Calculated properties

crystal & symmetry & system & theory & remark & result & expt. \\
\hline
cubic double perovskite Ba₂CaMoO₆ & - & (110) facet, slab thickness = 5.9 Å & GGA-PBEsol & - & specific surface energy 0.86 J m-2 & - \\
rock-salt lead selenide & - & (001) facet, slab thickness = 18.5 Å & GGA-PBEsol & - & computed VBM–CBM gap 0.67 eV & bulk PbSe (cubic, Fm-3m): band gap = 0.28 eV (298 K) \\
Cu3Au-type HfRh₃ & - & (111) facet, slab thickness = 11.2 Å & GGA-PBEsol & - & work function φ 4.66 eV & - \\
titanium monoselenide & Pnma, #62 & (100) facet, slab thickness = 6.4 Å & GGA-PBE & - & work function φ 4.52 eV & - \\
TaNb₂C₃ & P2/m, #10 & neutral carbon vacancy defect (site 2 of 4), supercell size: 24 atoms & GGA-PBEsol & - & density of states within about 0.4 eV of the Fermi energy 0.350 states/eV per atom & - \\
CaCdPb & P-62m & (10-10) surface, 13.3 Å film & GGA-PBEsol & - & mean nearest-neighbour distance 3.062 angstrom; distance between the top and bottom atomic planes of the slab 12.02 angstrom; minimum interatomic distance 2.935 angstrom & - \\
InGaS₂ & P-6m2, #187 & neutral hydrogen at an interstitial site, 32-atom host supercell, chemical potentials taken from the elemental phases & DFT-LDA & doubtful: it includes the strain energy of another functional's geometry & E_f 1.01 eV & - \\
Cd & Fm-3m & - & PBE+SOC & - & density of states within about 0.2 eV of the Fermi energy 0.393 states/eV per atom & - \\
TiVSi₄ & Amm2, #38 & (010) facet, slab thickness = 7.0 Å & GGA-PBE & - & specific surface energy 1.76 J m-2 & - \\
NbO2 & C2/m & (001) surface, 6.3 Å film & GGA-PBEsol & - & mean nearest-neighbour distance 1.937 angstrom; distance between the top and bottom atomic planes of the slab 4.662 angstrom; minimum interatomic distance 1.869 angstrom & - \\
NaLiS & F-43m, #216 & - & PET-OMAD-S (machine-learned potential) & - & Hill shear modulus 11.62 GPa; VRH Young's modulus 32.02 GPa; C11 71.99 GPa; C12 29.65 GPa; C44 7.59 GPa; isotropic Poisson ratio (VRH) 0.378 & - \\
rhodium germanide & Pnma, #62 & (100) facet, slab thickness = 11.3 Å & GGA-PBE & - & work function φ 4.54 eV & - \\
TiWCr₂C₂ & P4mm, #99 & - & GGA-PBEsol & - & C33 527.9 GPa; C44 140.3 GPa; isotropic Poisson ratio (VRH) 0.256; polycrystalline longitudinal sound velocity 7.438 km/s; isotropic aggregate VS 4.258 km/s; θD^el 640.1 K & - \\
In2GaAsSb2 & Imm2 & (010) surface, 6.7 Å film & PBE+D3 & - & work function φ 4.59 eV & - \\
monoclinic trinickel tetraselenide & - & - & GGA-PBEsol & - & density of states within about 0.4 eV of the Fermi energy 0.600 states/eV per atom & - \\
ZrN & - & (10-10) film, about 8 Å thick, with Mo for the outermost Zr & r²SCAN & doubtful & work function φ 3.74 eV & - \\
Al8P3As5 & R3m & neutral Al vacancy (site 8 of 8), 48-atom cell & LAK & doubtful: the moment doesn't fit the electron count, so bands are partly filled on this k-mesh & net magnetic moment of the simulation cell (spin only) 1.667 Bohr magnetons; largest single-site spin moment (m_max) 0.270 Bohr magnetons & - \\
TaNbSe₈ & P422, #89 & (100) facet, slab thickness = 12.0 Å & DFT-LDA & doubtful: it includes the strain energy of another functional's geometry & specific surface energy 0.25 J m-2 & - \\
bismuth telluride & R-3m, #166 & - & PBE+D3(BJ) & - & ΔHf -0.23 eV atom⁻¹ & formation enthalpy = -77.4 kJ/mol (298 K) \\
tungsten disulfide & P6₃/mmc, #194 & neutral hydrogen at an interstitial site, S-rich limit, 24-atom supercell & DFT-LDA & doubtful: it includes the strain energy of another functional's geometry & E_f 1.44 eV & - \\
TaVC & P3m1, #156 & - & MACE-MPA-0 (machine-learned potential) & - & C44 77.59 GPa; isotropic Poisson ratio (VRH) 0.317; polycrystalline longitudinal sound velocity 5.993 km/s; isotropic aggregate VS 3.099 km/s; θD^el 444.0 K & - \\
Li₂HOI & Pnma, #62 & (001) facet, slab thickness = 13.0 Å & PW91 & - & computed direct band gap 3.839 eV & - \\
LiGe & I4₁/amd, #141 & - & PET-OMat-S (machine-learned potential) & - & average volume per atom 16.1 Å^3/atom & LiGe (I41/a): volume = 17.23 Å³/atom (293 K, diffraction) \\
molybdenum mononitride & P6₃/mmc, #194 & neutral nitrogen vacancy defect, supercell size: 32 atoms & r²SCAN & - & mean outward relaxation of the nearest neighbours around the defect -0.009 angstrom; greatest distance moved by any host atom 0.058 angstrom & - \\